r²SCAN's bands fitted to HSE06's (with spin-orbit coupling) gives Sr2LaGeN (space group Pnma) (temperature: 300, bands: hse06, doping: 20) a band gap of the bands used, in HSE06 with spin-orbit coupling, negative for an overlap of 0.69 eV. the Boltzmann equation for a metal (on r²SCAN's electron-phonon coupling, with PBEsol's spin-orbit correction) predicts that Ta5As4 (space group I4/m) has a mean free path of electrons at 300 K in r2SCAN, with any correction for spin-orbit coupling of 5.6 nm, a phonon-limited resistivity at 300 K in r2SCAN, with any correction for spin-orbit coupling of 64.67 μΩ cm, a resistivity at 300 K of a square wire 8 nm wide in r2SCAN, with any correction for spin-orbit coupling of 55.8 μΩ cm, a Drude lifetime of the electrons at 300 K in r2SCAN, with any correction for spin-orbit coupling of 14.1 fs, a ratio of the highest to the lowest resistivity by direction of 2.76 and a phonon-limited resistivity at 300 K along the best direction of 37.19 μΩ cm. r2SCAN predicts that In2P3N7 (space group P-421m, #113) has a shear modulus of 86 GPa and a Young's modulus of 226 GPa. r2SCAN gives the (10-14) face of Be4NbSc3Si4 (space group P-3m1, #164) a surface energy of 1.74 J/m². r2SCAN predicts that Bi2La3Te (space group Immm, #71) has a magnetic moment of 0.00 μB per atom. strained cells' levels (r²SCAN, without spin-orbit coupling) predicts that Be3N2 (beryllium nitride) (space group R3m, #160) (temperature: 300, bands: hse06, carriers: electrons, doping: 19) has an electrons' deformation potential of 2.0 eV. r²SCAN0 predicts that LaSiAs2P (space group P21, #4) has a volume of 23.4 Å³ per atom. r²SCAN+U gives MoAl2ScO6 (space group R-3m, #166) (temperature: 300, grain: 20) a share of the heat-carrying phonons' scattering that is by four-phonon collisions at 300 K by the Boltzmann equation in r2SCAN+U of 11.4 % and a free path beyond which half of the heat is carried at 300 K by the Boltzmann equation in r2SCAN+U of 42.5 nm. r2SCAN predicts that CeHfO4 (space group C2/c) has a density of 8.29 g/cm³ and a cohesive energy of 7.32 eV/atom. r2SCAN predicts that the (102) face of Rh2CaP2 (space group I4/mmm, #139) has a surface energy of 0.93 J/m². Boltzmann equation in r²SCAN+rVV10 predicts that BeMgS2 (space group Pna21, #33) (temperature: 300) has a mean lattice thermal conductivity at 300 K by the Boltzmann equation in r2SCAN of 18.85 W/(m K), a lattice thermal conductivity in r2SCAN with dispersion forces at 300 K in the worst direction of 17.8 W/(m K), a ratio of the best direction's lattice thermal conductivity to the worst's at 300 K by the Boltzmann equation in r2SCAN of 1.16, a mean width of the phonons, as a share of their frequency, at 300 K by the Boltzmann equation in r2SCAN of 0.64 % and a share of the lattice thermal conductivity that is tunnelling between modes at 300 K by the Boltzmann equation in r2SCAN of 1.13 %. r2SCAN predicts that LiVO3 (lithium metavanadate) (space group R3c, #161) has an electronic permittivity by r2SCAN of 5.54. r2SCAN gives Pd6YCaB (space group F-43m, #216) a bulk modulus of 139 GPa. r2SCAN predicts that Be3Al2Th3O12 (space group Ia-3d) has a change of the mean refractive index with pressure of 0.55 10⁻³ per GPa, a largest stress-optic coefficient of 1.53 per TPa, a largest acousto-optic figure of merit for longitudinal sound of 0.12 10⁻¹⁵ s³/kg and a largest Brillouin figure n⁷p²/ρv of 10.7 10⁻⁹ m² s/kg. r2SCAN gives Bi2InMg2 (space group P-3m1, #164) a bulk modulus of 36 GPa. r²SCAN+rVV10 gives ZnMg3O4 (space group Pm-3m, #221) a bulk modulus of 177 GPa. r2SCAN predicts that GaInFe4Ta2 (space group P4/mmm, #123) has a formation energy of -0.04 eV per atom. r2SCAN gives NiAg5Al2 (space group P4/mmm) a phonon-limited resistivity at 300 K along the best direction in r2SCAN of 5.94 μΩ cm, a ratio of the highest to the lowest resistivity by direction in r2SCAN of 1.14, a phonon-limited resistivity at 77 K by Ziman's formula in r2SCAN of 1.11 μΩ cm, a rise of the phonon-limited resistivity with temperature at 300 K in r2SCAN of 0.357 % per K, a Drude lifetime of the electrons at 300 K in r2SCAN of 16.3 fs and a plasma energy in r2SCAN of 6.96 eV. r²SCAN+rVV10 gives Tc4YSi2 (space group Cmmm, #65) a density of 7.87 g/cm³, an energy above competing phases of 42 meV/atom, a cohesive energy of 6.36 eV/atom and a states at Fermi level of 0.80 per eV per atom. r²SCAN+rVV10 gives Ti2HfB6 (space group C2/m, #12) a bulk modulus of 260 GPa. r²SCAN, on the structure from r²SCANh, of the electrons alone, at long wavelengths gives Sn2CaLi2Te4 (space group R3m, #160) a refractive index in r2SCAN of 3.487 and a birefringence in r2SCAN of 0.736. r2SCAN predicts that GaBeAsTe (space group Pmn21, #31) has an electronic permittivity by r2SCAN of 8.85. r²SCAN+rVV10 gives Cd9Ga4Te11 (space group Pmm2) a magnetic moment of 0.00 μB per atom. r²SCAN+rVV10 predicts that Sc3Ag2AsTe4 (space group R-3m, #166) has a density of 6.29 g/cm³, an energy above competing phases of 22 meV/atom and a cohesive energy of 4.25 eV/atom. Boltzmann transport at a constant relaxation time (r²SCAN's bands fitted to HSE06's, with spin-orbit coupling) predicts that Bi2Sr3O (space group Pbam, #55) (temperature: 300, bands: hse06) has a Seebeck coefficient without doping at 300 K of -47 μV/K. HSE06 predicts that Nb4Ti5Cu2O21 (space group C2, #5) has a volume of 12.6 Å³ per atom. HSE06 gives SnIn2ZnN4 (space group Pmn21, #31) (carriers: holes) a least vertical distance from the holes' band to the next, near its edge, in HSE06 of 0.01 eV. r²SCAN+rVV10 predicts that the (30-31) face of Au2Ag3Sb (space group P-62m, #189) has a work function of 4.43 eV. r2SCAN predicts that tetragonal chromium monoboride has a bulk modulus of 270 GPa. In experiments on CrB (Cmcm), the bulk modulus is 269 GPa (powder, X-ray diffraction under hydrostatic compression). r2SCAN predicts that AlSc3H (space group Pm-3m, #221) has a density of 3.09 g/cm³, an energy above competing phases of 69 meV/atom and a states at Fermi level of 0.60 per eV per atom. r2SCAN gives the (10-11) surface of Bi4CuGeIr7Te3Se8 (space group R3) (remark: may be polar) a surface energy of 1.01 J/m². rev-vdW-DF2 gives hexagonal GST (space group P-3m1, #164) a volume of 30.0 Å³ per atom.